DFT results

Crystal & Space group & System & Method & Remark & Volume [Å³/atom] & experiment \\
\hline
Cd4MgHgSe5Te & Cm & - & GGA-PBEsol & - & 28.9 & - \\
zinc-blende boron phosphide & - & - & vdW-DF3-opt2 & - & 11.7 & volume 11.77 Å³/atom (diffraction) \\
In2SnS & I-42d & -0.75% biaxial strain in the (001) plane & PET-OMat-S (machine-learned potential) & - & 32.1 & - \\
In3Ga3Sb2P4 & Cm & - & DFT-LDA & - & 24.9 & - \\
Ta2W2Mo & I4mm & +3% uniaxial deformation along [100] & HSE & - & 16.7 & - \\
GaAlB2P4 & Amm2 & - & r²SCAN & - & 15.8 & - \\
CuBC4N4 (copper(I) tetracyanoborate) & P-43m & - & SevenNet-0 (machine-learned potential) & - & 15.9 & - \\
Ru2Ga3 & I4/mmm & +1.5% uniaxial deformation along [100] & MACE-MPA-0 (machine-learned potential) & - & 14.3 & - \\
monoclinic hafnium molybdate & C2/c & +3% uniaxial deformation along [100] & PET-OMat-S (machine-learned potential) & - & 13.3 & - \\
TaIr & I4_1/amd & - & r²SCAN-L & - & 16.2 & TaIr (Pmma): volume 15.47 Å³/atom (diffraction) \\
Pt5In & P-62m & +0.8% biaxial strain in the (0001) plane & r²SCAN+SOC & - & 16.1 & - \\
CdSe & Fm-3m & at 1 GPa & SCAN & - & 22.5 & CdSe (P63mc) at ambient pressure: volume 28.05 Å³/atom (diffraction) \\
Ti2MoCu6 & P6/mmm & - & PET-MAD-S 1.6 (machine-learned potential) & - & 13.0 & - \\
Zn5CdTe6 & P31m & - & GGA-PBEsol & - & 28.9 & - \\
Ba4NiPt & P2/m & - & GGA-PBEsol & - & 41.1 & - \\
SrCuZnGa2 & I-4m2 & - & rVV10 & - & 20.5 & - \\
AgSn2Te3 & Immm & +3% uniaxial deformation along [010] & rMS-RPBEl & - & 29.4 & - \\
BaGaSi & P-6m2 & - & HSE & - & 26.7 & - \\
TiPd & P4/nmm & - & GGA-PBEsol & - & 15.3 & TiPd (Pm-3m): volume 16.08 Å³/atom (diffraction) \\
SnS2 (tin disulfide) & Fd-3m & - & r²SCAN+D3(BJ) & - & 23.1 & - \\
Co6Zn3Sn2Pb & Immm & - & GGA-PBEsol & - & 13.2 & - \\
SnCl2 & C2/m & - & r²SCAN+rVV10 & - & 27.0 & SnCl2 (Pnma): volume 26.49 Å³/atom (diffraction) \\
TiSn & Pnma & - & r²SCAN+D3(BJ)-ATM & - & 19.9 & - \\
Ba2O & P4/nmm & - & GGA-PBEsol & - & 39.4 & - \\
Mg6TiO8 & Fm-3m & -0.75% uniaxial deformation along [001] & DFT-LDA & - & 9.6 & - \\
Pt4ZnGa3Ge4 & P-43m & - & r²SCAN+SOC & - & 17.6 & - \\
LiGeN & P6_3mc & - & MACE-MPA-0 (machine-learned potential) & - & 12.6 & - \\
CsKBe2Br6 & Cm & -0.75% biaxial strain in the (100) plane & GGA-PBEsol & - & 31.1 & - \\
FeIr7 & Fm-3m & - & HSE & not the ground state & 13.9 & - \\
TaNbMoRh & F-43m & - & mBEEF & - & 15.9 & - \\
BaHfV2O8 & P-3m1 & - & GGA-PBEsol & - & 16.3 & - \\
4H-ZnS & P63mc & - & WC & - & 19.1 & volume 19.81 Å³/atom (4-layer polytype, diffraction) \\